Simulation summary

| Compound | Symmetry | System | Theory | Result | measured |
|---|---|---|---|---|---|
| monoclinic ordered CuAlS1.5Te0.5 | C2 | +2.25% biaxial strain parallel to (100) | DSH | calculated lowest direct bandgap 2.854 eV | - |
| orthorhombic ordered Zn0.5Cd0.5Cl2 | P2221 | - | DD-RSH-CAM | calculated lowest direct bandgap 6.879 eV | - |
| AlBiO3 | C2/m | +1% biaxial strain in the (001) plane | GW (G0W0@r²SCAN) | calculated lowest direct bandgap 4.688 eV | - |
| NaSnBr3 | Cmc21 | - | DFT-HSE06 | calculated lowest direct bandgap 3.197 eV | - |
| cotunnite-type CaF2 | - | - | WC | calculated lowest direct bandgap 7.491 eV | CaF2 (fluorite, Fm-3m): smallest direct gap = 11.7 eV (single crystal, Γ15-Γ1 interband transition, above exciton peak, reflection spectra) |
| Pb2TiF8 | C2/m | on the lattice of Sn2TiF8 | DSH | calculated lowest direct bandgap 6.384 eV | - |
| Sn3O4 | Pbam | - | AM05 | calculated lowest direct bandgap 1.254 eV | - |
| baddeleyite-type HfO2 | - | -2% biaxial strain parallel to (010) | DD-PBE0 | calculated lowest direct bandgap 6.193 eV | unstrained HfO2 (monoclinic, P21/c): smallest direct gap = 5.61 eV (powder, 300 K, diffuse reflectance) |
| tetragonal CuLaOS | P4/nmm | - | DFT-HSE06 | calculated lowest direct bandgap 2.984 eV | band gap = 3.1 eV (298 K) |
| rhombohedral MgK2RbCsAs2 | R3m | - | BLYP | calculated lowest direct bandgap 0.601 eV | - |
| tetragonal WZn3N4 | I-42m | -2% biaxial strain parallel to (100) | DFT-HSE06 | calculated lowest direct bandgap 3.443 eV | - |
| orthorhombic TiNa2K2Te4 | C222 | -1% biaxial strain parallel to (100) | vdW-DF3-opt2 | calculated lowest direct bandgap 1.252 eV | - |
| In2S3 | R-3c | -0.5% biaxial strain in the (10-10) plane | mTASK | calculated lowest direct bandgap 2.138 eV | unstrained In2S3 (β, I41/amd): smallest direct gap = 2.0 eV (300 K, optical) |
| hexagonal TaRbSe2 | P-6m2 | - | DFT-HSE06 | calculated lowest direct bandgap 1.255 eV; directionally averaged hole effective mass (harmonic mean) 0.544 m_0 | - |
| GeS2 | P41212 | - | DFT-HSE06 | calculated lowest direct bandgap 3.417 eV | - |
| rhombohedral ordered In0.5Al0.5Sb | R3m | - | DFT-PBEsol | calculated lowest direct bandgap 0.337 eV | - |
| Al3NP2 | P-4m2 | -1.5% uniaxial strain along [001] | DFT-PBEsol | calculated lowest direct bandgap 0.456 eV | - |
| Sc2S3 | R-3c | -0.8% biaxial strain in the (11-20) plane | DFT-r2SCAN | calculated lowest direct bandgap 2.040 eV | unstrained Sc2S3 (Fddd): band gap = 2.8 eV |
| double perovskite La2MgGeO6 | - | pressurized to 5 GPa | DFT-HSE06 | calculated lowest direct bandgap 6.192 eV | - |
| chalcopyrite CuBSe2 | I-42d | -4.5% biaxial strain parallel to (100) | HISS+SOC | calculated lowest direct bandgap 2.331 eV; elastic strain energy 36.46 meV atom⁻¹; mean in-plane stress (negative in compression) -7.989 GPa | - |
| α-B | R-3m | +0.75% strain applied along the [11-20] axis | DFT-HSE06 | calculated lowest direct bandgap 2.574 eV | B (amorphous): smallest direct gap = 2.08 eV (298 K, onset of direct absorption, tentative assignment, 0.37 um film, optical absorption) |
| post-perovskite MgGeO3 | - | +1% biaxial strain in (100), no Poisson relaxation | DFT-PBEsol | calculated lowest direct bandgap 2.644 eV | unstrained MgGeO3 (Pbca): optical gap = 5.68 eV (polycrystal, 295 K, diffuse reflectance) |
| rhombohedral GaBiO3 | R3c | - | DFT-HSE06 | calculated lowest direct bandgap 4.466 eV | - |
| rhombohedral TlK2AsBr6 | R3 | - | DFT-r2SCAN | calculated lowest direct bandgap 1.976 eV | - |
| MgCdZn2S4 | I-42m | +1.5% uniaxial strain along [110], other dimensions held | DD-PBE0 | calculated lowest direct bandgap 3.426 eV | - |
| tetragonal ordered Sc0.5Al0.5N | P4/mmm | +2.4% biaxial strain in (001), no Poisson relaxation | DD-r²SCANH | calculated lowest direct bandgap 1.940 eV | - |
| delafossite InCuO2 | R-3m | -1.5% strain applied along the [11-20] axis | HISS | calculated lowest direct bandgap 3.700 eV; elastic strain energy 1.590 meV atom⁻¹; uniaxial tensile stress (negative in compression) -2.544 GPa | - |
| hexagonal LiKTe | P63/mmc | - | PBEsol0 | calculated lowest direct bandgap 3.490 eV | - |
| CdZnSeTe | P3m1 | - | DFT-HSE06 | calculated lowest direct bandgap 1.088 eV | - |
| tetragonal ordered InP0.8Sb0.2 | I-4m2 | - | SCAN | calculated lowest direct bandgap 0.249 eV | - |
| tetragonal MgAu2Sr2O2Se2 | I4/mmm | - | DFT-HSE06 | calculated lowest direct bandgap 1.016 eV | - |
| monoclinic SnIn4O8 | C2/m | - | B3LYP | calculated lowest direct bandgap 3.049 eV | - |